Computed values

Crystal	Symmetry	Case	Functional	ΔG_pbx (pH 7, 1.23 V) [eV per atom]	Fraction of atoms, not counting oxygen and hydrogen, that pass into solution or the gas phase at pH 7 and a potential of 1.23 V [%]	Volume ratio of oxygen-containing solid products to the parent phase at pH 7 and 1.23 V
TaWTcC₂N	Amm2	pH: 7	a Pourbaix diagram (r2SCAN, with tabulated energies of ions and oxides)	5.26	82	0.9
Pd₂Sc₂₃Ga₇O₄₈	P1	pH: 7	a Pourbaix diagram (r2SCAN, with tabulated energies of ions and oxides)	0.03	0.00	1.0
W₁₈TcS₃₅	P3m1	pH: 7	a Pourbaix diagram (r2SCAN+rVV10, with tabulated energies of ions and oxides)	6.18	100	0.0
MgTiTeO6	P312	pH: 7	a Pourbaix diagram (r2SCAN, with tabulated energies of ions and oxides)	0.05	67	0.3
Co₂Cr₃O₁₂	P2₁/c	pH: 7	a Pourbaix diagram (r2SCAN, with tabulated energies of ions and oxides)	0.14	60	0.3
Sr2Bi3FeO12	P-31m	pH: 7	a Pourbaix diagram (r2SCAN, with tabulated energies of ions and oxides)	0.16	33	0.6
boron nitride (BN)	F4̄3m	pH: 7	a Pourbaix diagram (r2SCAN, with tabulated energies of ions and oxides)	2.58	100	0.0
Pb₁₂Ti₁₁TcO₃₅F	P1	pH: 7	a Pourbaix diagram (r2SCAN, with tabulated energies of ions and oxides)	0.09	8	1.0
Rb4PbSnGe2	I-4	pH: 7	a Pourbaix diagram (r2SCAN+rVV10, with tabulated energies of ions and oxides)	4.06	62	0.3
Sc₂NiGe₆	Cmce	pH: 7	a Pourbaix diagram (r2SCAN, with tabulated energies of ions and oxides)	5.55	56	0.7